DFT results

molybdenum titanium sulfide MoTiS4 (Cmmm), in the MoZrS4 lattice; PBE; density of states within about 0.2 eV of the Fermi level: 0.839 states/eV per atom
bismuth vanadium oxide BiVO4 (P-4m2), pressure: 10 GPa; rev-vdW-DF2 (remark: doubtful: it relaxed to a cell whose proportions differ from the given one's by over 8%); density of states at the Fermi level: 0.756 states/eV per atom
intermetallic RuCu4Al10 (R-3m), +0.8% (0001) biaxial strain; PBEsol; strain normal to the (0001) plane: -0.621 %
MgLa2O4 (I4/mmm); r2SCAN; lattice constant a: 3.888 Å; lattice constant c: 12.52 Å; density: 6.423 g/cm³; mean distance to the nearest neighbour: 2.132 Å; shortest distance from O to its first shell of neighbours: 1.944 Å; longest distance from O to its first shell of neighbours: 2.328 Å
BeLa2As2Te (P-6m2); PBEsol; hole mass (harmonic mean over directions): 0.454 m_e
silver lithium bismuth antimonide Ag2Li4BiSb (P4/nmm), ε_[100] = -0.5%, uniaxial; PET-OMat-S (machine-learned potential); energy relative to the unstrained cell: 0.073 meV/atom; uniaxial stress, positive in tension: -0.247 GPa
BaPbTi2O6 (I4mm), +2% biaxial strain in the (110) plane, other dimensions held; PBEsol; computed band gap: 2.14 eV
copper bismuth oxide CuBiO2 (R-3m); WC (remark: doubtful); density of states within about 0.2 eV of the Fermi level: 0.117 states/eV per atom
manganese aluminum carbide Mn3AlC (Pm-3m), antiferromagnetic order between adjacent (111) planes; LDA; magnetic moment: 0.00 μB/atom [measured: Mn3AlC (Pm-3m): saturation moment per atom = 0.756 μB]
rock salt EuS (Fm-3m), uniaxial strain ∥ [111]: +1.6%, transverse dimensions constant; TPSS; magnetic moment: 3.47 μB/atom [measured: unstrained EuS (Fm-3m): saturation moment per atom = 3.4 μB]
CSi3 (P-4m2), pressure: 6 GPa; PBE; change in volume: -4.353 %
GeSi7 (R3), -0.5% biaxial strain in the (0001) plane; PBEsol; volume: 18.2 Å³/atom
Sb2Te3 (R-3m), -1.5% biaxial strain in the (0001) plane; PBE+D3(BJ); volume: 31.0 Å³/atom [measured: unstrained Sb2Te3 (R-3m): volume = 31.24 Å³/atom (diffraction)]
barium silver sulfide BaAg2S2 (P-3m1), +3% (10-10) biaxial strain; HSE06@PBE; computed band gap: 1.81 eV
zirconium selenide ZrSe2, 2D form; rSCAN; ionization potential: 6.67 eV
BeZn5S5Te (P3m1); MACE-MPA-0 (machine-learned potential); elastic constant C44: 25.80 GPa; Poisson's ratio (Hill average): 0.299; longitudinal speed of sound in a polycrystal: 5.089 km/s; transverse speed of sound in a polycrystal: 2.725 km/s; elastic Debye temperature: 330.5 K